First-principles data

Within r²SCAN0, monoclinic Pb3Ti2SnO9 (Pm, monoclinic) (+2.25% (001) biaxial strain, out-of-plane dimension fixed) is found to have a calculated minimum vertical band gap of 4.513 eV. LaCu4Al8 (I4/mmm) was studied in RPBE (remark: doubtful: it includes the strain energy of another functional's geometry), where its ΔEf equals -0.29 eV/atom. Within PET-OMat-S (machine-learned potential), hexagonal Mn6SnBi (P-6m2, hexagonal) is found to have a bulk modulus B of 137 GPa. Within SevenNet-l3i5 (machine-learned potential), tetragonal HfZr4O10 (I4/m, tetragonal) (remark: without LO-TO splitting) is found to have an ω_max(Γ) of 623 1/cm. Within r2SCAN meta-GGA, Zn2Al2O5 (P63/mmc) (at 4 GPa) is found to have a calculated minimum vertical band gap of 2.748 eV. tetragonal silver bismuth selenide (P4/mmm, tetragonal) was studied in DFT-LDA (remark: doubtful), where its average band velocity magnitude at EF equals 3.723 10⁵ m/s. Measurements on unstrained AlCu (η, C2/m) find a density of 5.31 g/cm³. Within DFT (PBE), tetragonal AlCu (P4/mmm, tetragonal) (biaxially strained by -1% in the (110) plane) is found to have a cell parameter a of 2.855 Å, a c lattice constant of 3.255 Å, a D_calc of 5.667 g/cm3, a mean NN distance of 2.581 Å, a shortest center-to-vertex distance in the Cu coordination polyhedron of 2.581 Å and a distance from copper to the furthest atom in its first coordination sphere of 2.855 Å. Within DFT (PBEsol), tetragonal In2GaP3 (I-4m2, tetragonal) (biaxially strained by -1% in the (001) plane) is found to have an average volume per atom of 23.3 Å³/atom. trigonal tin nitride (P31c, trigonal) was studied in mBJ, where its effective mass of electrons equals 0.18 m₀. Within DFT (PBEsol), wurtzite lithium fluoride (biaxially strained by +2% in the (0001) plane) is found to have a ΔE vs. the undeformed cell of 1.290 meV per atom and a direction-averaged in-plane stress σip (positive for tension) of 0.985 GPa. Within PET-OMAD-S (machine-learned potential), tetragonal BaSnO2 (P4mm, tetragonal) (biaxially strained by -0.75% in the (001) plane) is found to have a ΔE vs. the undeformed cell of 0.635 meV per atom and a direction-averaged in-plane stress σip (positive for tension) of -0.798 GPa. In experiments on unstrained AlAs (zinc blende, F-43m), the smallest direct gap is 2.9 eV (photoresponse of surface barrier contact). zinc-blende AlAs (F-43m) (+0.75% biaxial strain in the (001) plane) was studied in PBEsol0, where its calculated minimum vertical band gap equals 3.068 eV. Sc2Hf3C4P (R3m) was studied in DFT-LDA, where its calculated VBM–CBM gap equals 0.00 eV. In the lab, CoPt (P4/mmm) shows a volume of 13.34 Å³/atom (diffraction). Within EAM (force field), CoPt (Pmma) is found to have an average volume per atom of 12.7 Å³/atom. rhombohedral Li5Sb (R32, rhombohedral) was studied in revPBE, where its density of states within about 0.2 eV of the Fermi energy equals 0.396 states/eV per atom. Within MS2, a 2D sheet of WSSe (both in-plane lattice constants changed by +0.75%) (remark: doubtful) is found to have an E_vac − E_VBM of 5.95 eV. rhombohedral Ru3Rh (R-3m, rhombohedral) was studied in BLYP, where its calculated VBM–CBM gap equals 0.00 eV. Within DFT (PBE), monoclinic In2GeSiO7 (Cm, monoclinic) (+2.4% (010) biaxial strain, out-of-plane dimension fixed) is found to have a mean NN distance of 1.793 Å, a shortest center-to-vertex distance in the O coordination polyhedron of 1.636 Å and a distance from oxygen to the furthest atom in its first coordination sphere of 1.787 Å. tetragonal ZrCoNiSi2 (I-4m2, tetragonal) was studied in PET-OMat-S (machine-learned potential), where its ΔEf equals -0.79 eV/atom. rhombohedral CuFeC2O6 (R-3, rhombohedral) was studied in DFT (PBE), where its average volume per atom equals 9.8 Å³/atom. Within PBE+rVV10L, tetragonal Ba2GaTaO6 (P4/mmm, tetragonal) (remark: doubtful) is found to have an effective mass of electrons of 0.43 m₀. Within DFT (PBEsol), Cs4LiAgV2O8 (Cm) (-3% uniaxial strain along [100]) is found to have a ΔE vs. the undeformed cell of 1.711 meV per atom and a longitudinal stress in uniaxial tension (+) or compression (−) of -0.893 GPa. Within PET-OMAD-S (machine-learned potential), trigonal GaIn2N3 (P-3m1, trigonal) (fixed AlIn2N3 cell) is found to have a bulk modulus B of 211 GPa. Within DFT (PBEsol), orthorhombic SrZnH2F2 (Cmmm, orthorhombic) is found to have a ΔEf of -1.51 eV/atom. cubic Cd4Te3Se (P-43m, cubic) (biaxially strained by -3% in the (111) plane) was studied in Stillinger-Weber (force field), where its ΔE vs. the undeformed cell equals 16.62 meV per atom and its direction-averaged in-plane stress σip (positive for tension) equals -2.810 GPa. trigonal SnSi5Ge6 (P3m1, trigonal) (biaxially strained by +3% in the (0001) plane) was studied in DFT (PBEsol), where its ΔE vs. the undeformed cell equals 20.48 meV per atom and its direction-averaged in-plane stress σip (positive for tension) equals 4.708 GPa. Within HSE06 hybrid DFT, a 2D sheet of Hf2TiS6 (both in-plane lattice constants changed by +1.5%) is found to have a calculated VBM–CBM gap of 1.52 eV. Within PET-MAD-S 1.6+D3(BJ) (machine-learned potential), trigonal magnesium orthogermanate (P-3m1, trigonal) (uniaxially strained by -0.8% along [11-20]) is found to have a ΔE vs. the undeformed cell of 0.358 meV per atom and a longitudinal stress in uniaxial tension (+) or compression (−) of -1.317 GPa. In experiments on unstrained SiO2 (quartz, P3121), the band gap is 9.0 eV (approximate). high quartz (silica) (biaxially strained by +1% in the (0001) plane) was studied in PBE0@PBE, where its calculated VBM–CBM gap equals 8.18 eV. Within DFT (PBE), Fe5ZnO8 (F-43m) (+2.4% uniaxial strain along [110]) is found to have a largest on-site spin moment of 3.828 μ_B, a ΔE vs. the undeformed cell of 2.932 meV per atom and a longitudinal stress in uniaxial tension (+) or compression (−) of 3.768 GPa. cubic La2RuAlO6 (Fm-3m, cubic) was studied in DFT-LDA, where its net magnetic moment μ equals 0.04 μB per atom. Mn3CuZn4 (Im-3m) (-3% biaxial strain in the (111) plane) was studied in DFT-LDA, where its density of states within about 0.4 eV of the Fermi energy equals 0.597 states/eV per atom and its largest on-site spin moment equals 2.961 μ_B.